First-principles data

With r2SCAN+rVV10, we obtain for Ag2Ga2SeS3 [C2] a bulk modulus of 67 GPa.
With r2SCAN, we obtain for FeN$_2$Sr$_2$ [P-1] an atomic volume of 18.5 Å^3/atom.
Calculations on Cu$_5$S$_4$ [I-42m] with r2SCAN+rVV10 yield a bulk modulus of 94 GPa.
Calculations on Ti3VC4 [Cmmm] with anisotropic Eliashberg theory in r2SCAN yield an anisotropic Eliashberg T$_c$ (r2SCAN, with any spin-orbit correction) of 3.5 K.
With HSE06, on the structure from r2SCAN, of the electrons alone, at long wavelengths, we obtain for K2VTe3O12 [R-3m] a birefringence Δn of 0.120 and a refraction index of 1.926.
Calculations on RbAuS2 [P4/mbm] with r2SCAN+rVV10 yield a magnetic moment of 0.00 μB per atom.
Calculations on KHo2CuSe4 [#63] with r2SCAN yield an atomic volume of 25.2 Å^3/atom. In experiments on it, the volume is 25.16 Å³/atom (diffraction).
With r2SCAN, we obtain for NbMo2O6 [P42/mnm] a formation energy of -2.31 eV atom⁻¹.